First-principles data

Within DFT (PBEsol), CuCo2Ti3 (P4/mmm, no. 123) is found to have an energy of formation of -0.3 eV per atom.

InCu6Pt (P-6m2, no. 187) (under an applied pressure of 5 GPa) was studied in DFT (PBEsol), where its density of states within about 0.2 eV of the Fermi level equals 0.335 states/eV per atom.

PdHf5 (Cmmm, no. 65) was studied in optPBE-vdW, where its volume equals 21 Å³ per atom.

PdPb (Cmcm) was studied in DFT (PBEsol), where its volume equals 21 Å³ per atom.

Within rev-vdW-DF2, PtTiSi (P6_3mc, no. 186) is found to have a density of states within about 0.2 eV of the Fermi level of 0.344 states/eV per atom.

Al3Cu2 (P-3m1, no. 164) was studied in DFT (r2SCAN), where its lattice constant a equals 4.098 Å, its lattice constant c equals 4.990 Å, its density equals 4.759 g/cm³, its mean distance to the nearest neighbour equals 2.456 Å, its shortest distance from Cu to its first shell of neighbours equals 2.446 Å and its longest distance from Cu to its first shell of neighbours equals 2.853 Å. In the lab, it shows a = 4.106, c = 5.094 Å (τ3).

Within MGGAC, Hg2CdMg2Te5 (C222_1, no. 20) is found to have a mean electron mass of 0.17 electron masses.

Within hybrid DFT (HSE06), Cu2Fe3Ni3 (Cmmm, no. 65) is found to have a calculated band gap of 0.0 eV.

CdHg2S3 (Cc) was studied in PBEsol+D3(BJ), where its calculated band gap equals 0.2 eV.

C8H18N2O4 (C2/m, no. 12) (under an applied pressure of 2 GPa) was studied in HSE06+D3(BJ), where its lowest optical phonon at the zone centre (negative if imaginary) equals -121.2 cm⁻¹.

HfTa2NbC3 (R3m) was studied in PET-OMat-S (machine-learned potential), where its energy of formation equals -0.7 eV per atom.

Nb3Bi4LiO14 (C2/c, no. 15) was studied in r2SCAN+D3(BJ), where its lowest optical phonon at the zone centre (negative if imaginary) equals 45.08 cm⁻¹, its mean electronic relative permittivity equals 5.797 and its long-wavelength refractive index (mean over directions) equals 2.408.

Within DFT (r2SCAN), BiAuNa2 (Cmcm, no. 63) is found to have a volume of 27 Å³ per atom.

Ag3AuCd2Ge2S4Se4 (C2) was studied in DFT (r2SCAN), where its mean electron mass equals 0.19 electron masses.

CaVSe3 (Pnma) was studied in HSEsol, where its net moment equals 0.2 μB per atom.

SrSbO3 (C2/m, no. 12) (in the SrBiO3 lattice) was studied in DFT (r2SCAN), where its mean distance to the nearest neighbour equals 2.191 Å and its mean distance from the Sb site to its 6 nearest neighbours equals 2.188 Å.

Within rigid-ion Morse (force field), post-perovskite magnesium metasilicate (biaxial ε_∥ = -3%, (001) plane) is found to have a volume of 8 Å³ per atom. As measured, unstrained MgSiO3 (Pbca) has a volume of 10.41 Å³/atom (diffraction).

Ga4InP4Sb (Imm2, no. 44) (biaxial ε_∥ = -2%, (001) plane) was studied in DFT (r2SCAN), where its energy relative to the unstrained cell equals 7.341 meV/atom and its mean in-plane stress, positive in tension equals -2.625 GPa.

InSbSSe2 (P3m1, no. 156) was studied in DFT (r2SCAN), where its calculated band gap equals 0.6 eV.

Al3NiTi2 (R-3m, no. 166) was studied in DFT (PBEsol), where its volume equals 15 Å³ per atom.

C8H5IN2O6 (P-1, no. 2) was studied in rVV10 (remark: without LO-TO splitting), where its top optical phonon equals 3135 cm⁻¹.

Within hybrid DFT (HSE06), Cs2SiH6 (Fm-3m, no. 225) (under uniaxial strain of -2% in the [001] direction) is found to have a volume of 17 Å³ per atom.

Pb4Cs4I3Cl9 (Pm, no. 6) (biaxial ε_∥ = +1%, (100) plane) was studied in hybrid DFT (HSE06), where its calculated smallest direct gap equals 3.553 eV and its hole mass (harmonic mean over directions) equals 1.716 m_e.

vanadium digermanide (VGe2) (P6_222, no. 180) (biaxial ε_∥ = +1%, (0001) plane) was studied in DFT (r2SCAN) (remark: doubtful: the average over energy may be far from the value at the Fermi level itself, and can even change the other way), where its density of states within about 0.2 eV of the Fermi level equals 0.569 states/eV per atom.

C7H6N2 (P21) was studied in DFT (r2SCAN), where its mean electron mass equals 2.90 electron masses.

Within r2SCAN+D3(BJ), VSn3S8 (P3m1) is found to have an energy of formation of -0.7 eV per atom.

Within hybrid DFT (HSE06), SrAuBi (P4/nmm) is found to have a density of states within about 0.2 eV of the Fermi level of 0.168 states/eV per atom.

tungsten diboride (WB2) (R-3m, no. 166) was studied in WC, where its density of states within about 0.2 eV of the Fermi level equals 0.134 states/eV per atom.

HgPb6STe6 (R3m, no. 160) was studied in PET-OMAD-S (machine-learned potential), where its elastic constant C11 equals 46.55 GPa, its elastic constant C12 equals 47.44 GPa, its elastic constant C13 equals 36.34 GPa, its elastic constant C33 equals 56.14 GPa and its elastic constant C44 equals -2.17 GPa.

Re2V2STe7 (P3m1, no. 156) was studied in TASK, where its net moment equals 0.3 μB per atom.

tricalcium tellurate (Ca3TeO6) (R-3, no. 148) was studied in DFT (r2SCAN), where its density equals 4.285 g/cm³, its mean distance to the nearest neighbour equals 2.044 Å, its lattice constant a equals 5.782 Å, its lattice constant c equals 13.81 Å and its mean distance from the Te site to its 6 nearest neighbours equals 1.925 Å.

Within DFT (LDA), CrCsSO6 (P312, no. 149) (spiral order, spins rotating in 120° steps) is found to have a net moment of 0.0 μB per atom.